Simulation summary

Compound, Space group, System, experiment, Method, Remark, Calculated energy gap [eV]
MgCoO2, No. 160, -, -, PBE+U, not the ground state, 0.9
Ba2ZrSnO6, No. 225, in the Ba2TiSnO6 lattice, "unstrained BaZr0.5Sn0.5O3 (alloy, Pm-3m): band gap 4.2 eV (UV-vis diffuse reflectance at room temperature)", WC, -, 4.6
Sn2Cd2SeTe3, No. 6, in the Sn2Ge2SeTe3 lattice, -, DFT-LDA, -, 0.0
CoCrGe2, No. 4, uniaxial [001] strain of -2%, -, DFT (PBE), -, 0.0
GeSi2N4, Imma, +0.8% biaxial strain in the (001) plane, -, DFT (PBEsol), -, 1.8
PtPdGeSi, No. 11, -, -, DFT-LDA, -, 0.0
InTe, -, sheet, -, PBE+D4, -, 1.6
GaAl2N3, P-3m1, +2.4% biaxial strain in the (0001) plane, "GaAl2N3 (alloy, P63mc): band gap 4.87 eV (film, optical transmittance and reflectance)", DFT (PBEsol), -, 1.7
cubic perovskite lead metastannate, -, -, "PbSnO3 (Fd-3m): band gap 2.8 eV (powder, UV-vis diffuse reflectance)", DFT-LDA, -, 1.6
hafnium oxide (HfO2), No. 164, -, "HfO2 (monoclinic, P21/c): band gap 5.7 eV", DFT (PBEsol), -, 4.6
ordered Ga0.5Al1.5O3, No. 8, uniaxial [100] strain of +2%, "Ga0.5Al1.5O3 (alloy, R-3c): band gap 7.88 eV (film, XPS energy-loss onset)", HSE06@PBE, -, 5.4
Pb2HfSnO6, No. 123, pressurized to 2.5 GPa, -, HSE06@PBE, -, 3.6
Al6Sb5As, No. 6, -, -, hybrid DFT (HSE06), -, 1.4
CuPt-ordered Ga2PAs, R3m, -, "Ga2PAs (alloy, F-43m): band gap 2.0 eV (300 K)", HSE06@PBE, -, 1.5
Na4Cl3Br, I4/mmm, "+1.5% biaxial strain in the (100) plane, other dimensions held", -, HSE06@PBE, -, 5.8
Ga2InN3, No. 139, -, -, DFT-LDA, doubtful: the gap is so narrow that the bands may be crossed or inverted, 0.1